According to GGA-PBE, gadolinium orthovanadate (GdVO4) in I41/amd has a largest atomic spin magnetic moment of 6.778 μB.

At the HSE06 hybrid DFT level, vanadium incorporated on the Cd sublattice in zinc blende cadmium(II) telluride in F-43m (1 in 16) shows a largest atomic spin magnetic moment of 2.128 μB.

According to r2SCAN meta-GGA, a 2D sheet of VSnSe4 in P2/m (2 layers) (remark: doubtful) has a largest atomic spin magnetic moment of 1.332 μB.

At the PBE+U level, InSbNi2O6 in R3 (remark: not the ground state) shows a largest atomic spin magnetic moment of 1.808 μB. When it is measured, the ordered moment is 1.89 μB (trigonal corundum-related Ni3TeO6 type, for Ni, 1.7 K, neutron powder diffraction).

At the TPSS level, a neutral Hf-site vacancy (V_Hf) in ordered Hf0.5Zr0.5Se2 in I-4m2 (30-atom cell) shows a largest atomic spin magnetic moment of 0.000 μB.

According to LAK, the (001) surface of NiWO4 in P2/c (5.0 Å film) has a largest atomic spin magnetic moment of 1.708 μB.

According to GGA-PBEsol, the (110) facet of L10 NiFe (10.7 Å film) has a largest atomic spin magnetic moment of 2.940 μB.

At the BLYP level, CrZrO3 in Pnma (remark: not the ground state) shows a largest atomic spin magnetic moment of 3.542 μB.

According to HSEsol, PbBiFeZrO6 in Imm2 has a largest atomic spin magnetic moment of 4.143 μB.

At the AM05 level, Mn6TeSe5 in R32 shows a largest atomic spin magnetic moment of 4.192 μB.

According to GGA-PBEsol, a neutral Li-site vacancy (V_Li) (6-fold site) in alpha-trilithium nitride (32-atom cell) has a largest atomic spin magnetic moment of 0.263 μB.

At the HSE06 hybrid DFT level, AuCr2GaO4 in C2/m (under -1% of biaxial strain in the (001) plane (on the ordered crystal's own axes)) (remark: not the ground state) shows a largest atomic spin magnetic moment of 2.415 μB.

At the GGA-PBE level, the (11-20) facet of KNdO2 in R-3m (3.6 Å film) shows a largest atomic spin magnetic moment of 2.831 μB.

According to GGA-PBE, Pb incorporated on the Sc sublattice (Pb_Sc) in ScIn2AlO6 in R3 (1 in 4) has a largest atomic spin magnetic moment of 0.221 μB.

At the DFT-LDA level, Cd2ZnCuGe2O8 in Pm shows a largest atomic spin magnetic moment of 0.572 μB.

According to HSE06 hybrid DFT, Ba2MnFeO6 in P4/mmm has a largest atomic spin magnetic moment of 3.501 μB.